Calculated properties

PBE run on EuAu2In intermetallic in No. 63 finished: enthalpy of formation = -0.62 eV/atom
r²SCAN+U run on silver nickel ruthenium oxide (AgNiRuO4) in No. 10 finished: mean atomic volume = 13.7 Å^3/atom
r2SCAN run on tantalum chromium boride (Ta2CrB2) in No. 127 finished: magnetization M = 0.00 μB/atom
r²SCAN+D4 run on C3ClN in No. 11 finished: calculated density = 1.61 g/cm3, E_compound − E_competing phases = 760 meV per atom
r²SCAN+rVV10 run on Cs3As in Fm-3m finished: mean atomic volume = 41.5 Å^3/atom [experiment: Cs3As (P63cm): volume 46.77 Å³/atom (293 K, diffraction)]
PBE run on BaMg2Pb2 intermetallic in No. 129 finished: mean atomic volume = 31.3 Å^3/atom [experiment: volume 30.27 Å³/atom (diffraction)]
r2SCAN run on TlSnS2 in Fd-3m finished: magnetization M = 0.00 μB/atom
r2SCAN run on potassium nickel oxide (K5Ni2O6) in No. 71 finished: magnetization M = 0.23 μB/atom